Simulation summary

[hybrid DFT (HSE06)] β-Ga2O3 [C2/m]: calculated Eg = 4.20 eV [experiment: band gap 4.85 eV (beta, monoclinic)]
[hybrid DFT (HSE06)] Hf4RhIn [P4/mmm]: minimum optical phonon frequency ω_min at the Γ point (imaginary modes negative) = 52.14 cm⁻¹
[hybrid DFT (HSE06)] ZrAgCu4 [F-43m] (remark: doubtful: it includes the strain energy of another functional's geometry): ΔHf = -0.13 eV atom⁻¹
[BEEF-vdW] InGa3N3As [P3m1]: atomic volume = 15.7 A^3/atom
[vdW-DF-cx] Ta2Mo4C3N3 [P3m1]: ΔHf = -0.51 eV atom⁻¹
[DFT (r2SCAN)] InGa3P3As [Amm2], -0.5% uniaxial strain along [001]: calculated Eg = 1.34 eV
[DFT (LDA)] Ti10CdIn [C2/m], -1% uniaxial strain along [100]: calculated Eg = 0.00 eV
[DFT (LDA)] zinc-blende MgSe [F-43m]: atomic volume = 25.4 A^3/atom
[PET-OMat-S (machine-learned potential)] Mg2HfZrN4 [P2/m], +3.6% biaxial strain in the (010) plane: ΔE vs. the undeformed cell = 36.09 meV atom⁻¹, average in-plane normal stress (+ tensile, − compressive) = 13.33 GPa
[r2SCAN+D4+SOC] RbMgH2F [P4/mmm], +2.25% uniaxial strain along [110], other dimensions held: calculated direct band gap = 4.368 eV
[hybrid DFT (HSE06)] stannite-type CuMn2InSe4 [I-42m], -2.25% biaxial strain in the (001) plane: magnetic moment = 0.00 μB/atom
[r2SCAN+SOC] PbC2Si5 [Cm]: electronic density of states near the Fermi level (within about 0.2 eV) = 0.264 states/eV per atom